Calculated properties

According to PET-OMAD-S+D3(BJ) (machine-learned potential), ordered PbHf₀.₂₅Zr₀.₇₅S₃ in Pm has an energy of formation of -1.29 eV per atom.
At the DFT-PBE level, ordered PdSe₀.₅Te₀.₅(112̄0) surface in P6̄m2 (6.1 Å thick layer) shows a mean distance to the nearest neighbour of 2.608 Å, a distance between the film's outermost nuclei of 4.037 Å and a shortest distance between two atoms of 2.573 Å.
According to DFT-r2SCAN, V_Sn× in cubic niobium stannide (32-atom supercell, Sn-rich conditions) (remark: doubtful: it includes the strain energy of another functional's geometry) has a defect formation energy of 4.26 eV.
According to DFT-PBE, ScGaAl2N4 in P4mm has a lattice constant a of 3.030 Å, a lattice constant c of 8.428 Å, a density of 4.821 g/cm³, a mean distance to the nearest neighbour of 2.022 Å and a mean distance from Sc to its 6 nearest neighbours of 2.173 Å.
At the DFT-PBE level, an ultrathin sheet of SnPtS₄ shows a hole mass (harmonic mean over directions) of 0.462 m_e.
According to HSE06@PBE, an ultrathin sheet of ordered InSe₀.₅S₀.₅ in P3̄m1 (number of layers: 3) has a calculated smallest direct gap of 1.611 eV.
According to r2SCAN+D3(BJ), V_P× (site 1 of 2) in ordered NbAs₀.₂₅P₀.₇₅ in C2 (32-atom cell, chemical potentials of the pure elements) (remark: doubtful: it includes the strain energy of another functional's geometry) has a defect formation energy of 4.86 eV.
At the DFT-PBE level, Ru substituting for In (site 4 of 4) in In4AlP5 in Cm (1 in 12) (remark: doubtful) shows a net spin moment of the cell of 1 μB and a largest spin moment on one atom of 0.431 μB.
At the DFT (LDA) level, rock-salt hafnium(IV) carbide(001) surface (7.0 Å thick layer) shows a work function of 4.25 eV. In experiments on HfC (Fm-3m), the work function is 4.63 eV.
According to DFT-r2SCAN, a neutral Sn vacancy in SnGe6Si in P3m1 (32-atom cell, from the pure elements) has a defect formation energy of 2.12 eV.
At the vdW-DF-cx level, V₂RhCoGe₂(100) surface in Pmn2₁ (3.7 Å thick layer) shows a density of states within about 0.2 eV of the Fermi level of 1.204 states/eV per atom.
At the DFT-r2SCAN level, Ga_Ge (4-fold site) in ordered Ge₂.₅Si₀.₅N₄ in F4̄3m (site fraction 1/10) shows a net spin moment of the cell of 1 μB and a largest spin moment on one atom of 0.105 μB.
At the DFT (LDA) level, ordered Cd₀.₂Zn₀.₈Se in I4̄m2 shows a volume of 22.7 Å³ per atom.
According to DFT-r2SCAN, Si₆Ge₅C in Cm has a lattice constant a of 6.526 Å, a lattice constant b of 11.34 Å, a lattice constant c of 6.523 Å and a β of the conventional cell of 109.2 °.
At the PET-OMat-S (machine-learned potential) level, the (101̄0) surface plane of caesium graphite (CsC₈) in P6/mmm (4.3 Å thick layer) shows a surface energy of 1.87 J/m².
According to DFT-r2SCAN, SnSO in Pna21 (remark: doubtful: it includes the strain energy of another functional's geometry) has an energy of mixing from SnO2 and SnS2 in the Pbcn structure of 227.5 meV/atom.